DFT results

formula	symmetry	case	functional	remark	result	experiment
GaAl4PAs4	Imm2	-	optB86b-vdW	-	formation energy from the elements -0.48 eV per atom	-
Cs2Te5	C2/m	-	PET-OMat-S (machine-learned potential)	-	softest optical mode frequency at q = 0 (negative if unstable) 20.25 cm⁻¹; directionally averaged lattice thermal conductivity κL at 300 K 0.281 W/m-K; average lattice thermal conductivity of the isotopically pure crystal at 300 K 0.282 W/m-K	-
LaRu2SiAs	I4mm	-	r2SCAN+SOC	-	DOS within ~0.2 eV of EF 0.423 states/eV per atom	-
silicon carbide	P3m1	(11-20) biaxial strain, ε∥ = +3%, ε⊥ = 0	GW (G₀W₀@HSE06)	-	calculated band gap 2.78 eV	unstrained SiC (α, P63mc): band gap 3.03 eV (0 K)
In4NAs2Bi	R3m	-	PET-OMAD-S (machine-learned potential)	-	formation energy from the elements 0.12 eV per atom	-
InGa2P2Sb	Cm	-	SG4	-	formation energy from the elements -0.11 eV per atom	-
GaPOTeSe2	P1	-	SevenNet-l3i5 (machine-learned potential)	-	volume 27.5 Å³ per atom	-
palladium(II) selenide	P42/mmc	1.5 GPa	vdW-DF2	-	DOS within ~0.2 eV of EF 0.555 states/eV per atom; Fermi velocity averaged over the Fermi surface 2.212 10⁵ m/s	-
sodium hydrogen selenide	P21/m	-	AM05	without LO-TO splitting	highest Γ-point phonon frequency 2175 cm⁻¹	-
La7Al	Fm-3m	-	SevenNet-0 (machine-learned potential)	-	formation energy from the elements -0.05 eV per atom	-
Pd2PtSn	P4/mmm	-	rVV10	-	formation energy from the elements -0.44 eV per atom	-
ordered Mg0.5Zn1.5Pd	P6/mmm	-	DFT-PBEsol	-	volume 15.8 Å³ per atom	-
BaMgTe2	R-3m	-	DFT-PBEsol	-	softest optical mode frequency at q = 0 (negative if unstable) 82.51 cm⁻¹; relative permittivity εr (electronic contribution, averaged over directions) 7.758; directionally averaged lattice thermal conductivity κL at 300 K 1.638 W/m-K; basal-plane (⊥ c) lattice thermal conductivity at T = 300 K 1.307 W/m-K; c-axis lattice thermal conductivity at 300 K 2.301 W/m-K; average lattice thermal conductivity of the isotopically pure crystal at 300 K 1.651 W/m-K	-
RbTl2NbSe4	I-42m	-	DFT-HSE06	without LO-TO splitting	highest Γ-point phonon frequency 317 cm⁻¹	-
SrMg2Se3	Immm	-	SG4	-	transverse acoustic velocity vT in polycrystalline form 2.561 km s⁻¹; Debye characteristic temperature from elastic data 296.9 K	-
CrMnCoSi	F-43m	-	DFT-PBEsol	doubtful	C12 178.7 GPa; C44 145.7 GPa; maximum local spin moment 2.411 μB; Voigt-Reuss-Hill Poisson ratio ν_VRH 0.296; aggregate compressional wave velocity VP 7.005 km s⁻¹; transverse acoustic velocity vT in polycrystalline form 3.773 km s⁻¹	-
Sc3CuAl2	P4/mmm	-	DFT-HSE06	-	formation energy from the elements -0.44 eV per atom	-
CoPd2Ni3As3	Amm2	-	DFT-PBEsol	-	DOS within ~0.4 eV of EF 0.508 states/eV per atom; G_VRH 38.64 GPa; Hill-averaged Young's modulus 108.4 GPa; highest Gamma-point phonon wavenumber of the calculated cell 281.8 cm⁻¹; mixing energy relative to CoNiAs and PdNiAs in the P-62m structure -3.219 meV atom⁻¹; Voigt-Reuss-Hill Poisson ratio ν_VRH 0.403	-
LaLuSi2O7	C2	in the YLuSi2O7 lattice	MGGAC	-	calculated band gap 5.73 eV	-
NaCa2CsCl6	R3	-	DFT-PBEsol	doubtful	direction-averaged hole mass mh (harmonic mean) 2.324 m_0	-
NaGaO2	I-42d	-1% biaxial strain in the (100) plane	DFT-PBEsol	-	ε(0) 7.5	-
stannite-type Cu2HgGeS4	-	uniaxially strained by -0.75% along [110]	PBE0	-	volume 20.1 Å³ per atom	unstrained Cu2HgGeS4 (I-42m): volume 19.84 Å³/atom (diffraction)
MgTi2O4	Fd-3m	+2% uniaxial strain along [001]	DFT (LDA)	-	DOS within ~0.4 eV of EF 0.586 states/eV per atom	-
Sn2GeSi	P-6m2	-	SevenNet-l3i5 (machine-learned potential)	without LO-TO splitting	highest Γ-point phonon frequency 397 cm⁻¹	-